First-principles data

Within revPBE, beryllonite (sodium beryllium phosphate) is found to have a formation energy of -2.3 eV atom⁻¹.

USi3 in Pm-3m was studied in RPBE, where its formation energy equals -0.4 eV atom⁻¹. In experiments on USi3 (Pm-3m), the formation enthalpy is -0.3425 eV/atom (direct-reaction calorimetry).

Within BLYP, Li2WO4 in R-3 is found to have a V/N of 14 Å³/atom. When it is measured, the volume is 13.61 Å³/atom (diffraction).

Within r²SCAN, cubic ruthenium diselenide is found to have an a of 5.971 angstrom. In experiments on it, a = 5.92 Å (C2 (pyrite type)).

ScOs2 in P63/mmc was studied in rev-vdW-DF2, where its V/N equals 17 Å³/atom.

Sn2Ta2O7 in Fd-3m was studied in MS2, where its a equals 10.628 angstrom. In the lab, Sn2Ta2O7 (Fd-3m) shows a = 10.475 Å (pyrochlore, powder).

Within PBE+U, cesium manganese bromide in P63/mmc is found to have an a of 7.852 angstrom and a c-axis length of 6.665 angstrom. Experiment gives it a = 7.618 Å (CsNiCl3 type).

Within vdW-DF2, BaMn2P2 in I4/mmm is found to have a P-wave velocity of 4.35 km s⁻¹, a vT of 2.51 km s⁻¹ and a θD of 294 K. Experiment gives it a Debye temperature of 348 K (ThCr2Si2-type tetragonal, single crystal, calorimetric, low-temperature heat capacity).